Computed values

HfTiN2S (space group I4mm, tetragonal), -0.5% biaxial strain in the (001) plane by DFT-HSE06 -> lowest zone-centre optic mode frequency (negative when imaginary) 55.18 1/cm
ScZr3 (space group P4/mmm) by DFT-PBEsol -> ΔHf 0.03 eV/atom
t-HfO2, +1.8% shear strain between [001] and [110] by TPSS -> calculated smallest valence-to-conduction band gap at the same k-point 4.792 eV [experiment: unstrained HfO2 (monoclinic, P21/c): smallest direct gap 5.61 eV (powder, 300 K, diffuse reflectance)]
BaMg2InGa (space group I4mm, tetragonal) by DFT-HSE06 -> ΔHf -0.36 eV/atom